Q: What does r2SCAN+rVV10 give for gallium antimonide?
A: The ρ is 5.59 g cm⁻³ and the atomization energy per atom is 3.12 eV atom⁻¹.
In the lab, it shows a density of 5.614 g/cm³ (zincblende) and a cohesive energy of 139 kcal/mol (four-coordinate structure).

Task: estimate the r2SCAN result for Pt7HoSi2 [I4/mmm, tetragonal].
Answer: ρ 16.40 g cm⁻³, ΔE vs. competing phases 1 meV per atom and density of states at the Fermi level 0.27 per eV per atom

Task: estimate the r2SCAN result for scandium zirconate [R3, rhombohedral] (temperature: 300).
Answer: largest principal value of the r2SCAN BTE lattice thermal conductivity tensor at room temperature 4.22 W/mK, κ_L (avg., isotopically pure, 300 K, r2SCAN-BTE) 3.72 W/mK, 4ph scattering rate Γ_4ph normalised by the total rate for heat-carrying modes at room temperature (BTE with r2SCAN force constants) 12.9 %, Λ_50 at room temperature (phonon BTE, r2SCAN) 41.4 nm, aa component of the lattice thermal conductivity tensor at room temperature (BTE with r2SCAN force constants) 3.46 W/mK and BTE-calculated b-direction phonon thermal conductivity κ_ph at room temperature in r2SCAN 3.46 W/mK

Task: estimate the r2SCAN result for Hg3GeO4 [P1, triclinic].
Answer: total magnetic moment per atom 0.00 μB per atom

Q: What does an optimally tuned hybrid (PBE-based) give for HfCa6S8 [Fm-3m, cubic]?
A: The tuned short-range Fock exchange fraction α is 34.8 % and the quadratic spread of the Wannier function used to tune the functional is 2.13 Å².

Q: What does r2SCAN give for Zr6CN2 [P4_2/mnm, tetragonal]?
A: The imaginary part of the interband dielectric function averaged over 800–2500 nm is 22.6, the volume-normalized absorption cross-section of a small spherical particle in water, averaged over λ = 700–1350 nm is 7.6 μm² per μm³ and the volume-normalized absorption cross-section of a small spherical particle in water, averaged over λ = 400–700 nm is 16.5 μm² per μm³.

Q: What does r2SCAN give for β-MgMoO4 [C2/m]?
A: The total magnetic moment per atom is 0.00 μB per atom.

Q: What does HSE06 give for titanium trisulfide [P2_1/m, monoclinic]?
A: The calculated minimum direct band gap is 1.10 eV.
In the lab, TiS3 (P21/m) shows a band gap of 0.9 eV (77 K, photocurrent spectroscopy).

Task: estimate the perturbation theory (r2SCAN) result for CaGeTe2 [R-3m, rhombohedral] (temperature: 300, bands: hse06, carriers: electrons, doping: 19).
Answer: high-frequency dielectric constant used as input to AMSET 11.9

Task: estimate the rev-vdW-DF2 result for HfMgN2 [I4_1/amd, tetragonal].
Answer: total magnetic moment per atom 0.00 μB per atom

Q: What does HSE06 give for Zn2BaSi2O7 [Cmcm, orthorhombic]?
A: The calculated E_gap is 5.27 eV.

Q: What does r2SCAN give for La3Cu2Ge4 [C2/m]?
A: The line resistivity at 8 nm linewidth and 300 K (square cross-section, r2SCAN with any spin-orbit coupling correction) is 67.0 μΩ·cm, the Drude transport lifetime τ_tr at room temperature is 9.8 fs, the r2SCAN Ziman electron-phonon resistivity at 77 K, SOC-corrected where applicable is 12.45 μΩ·cm, the r2SCAN plasma frequency is 2.69 eV, the d ln ρ_e-ph/dT at room temperature (r2SCAN, SOC-corrected where applicable) is 0.353 % per K and the resistivity anisotropy ρ_max/ρ_min (r2SCAN, with any spin-orbit correction) is 4.25.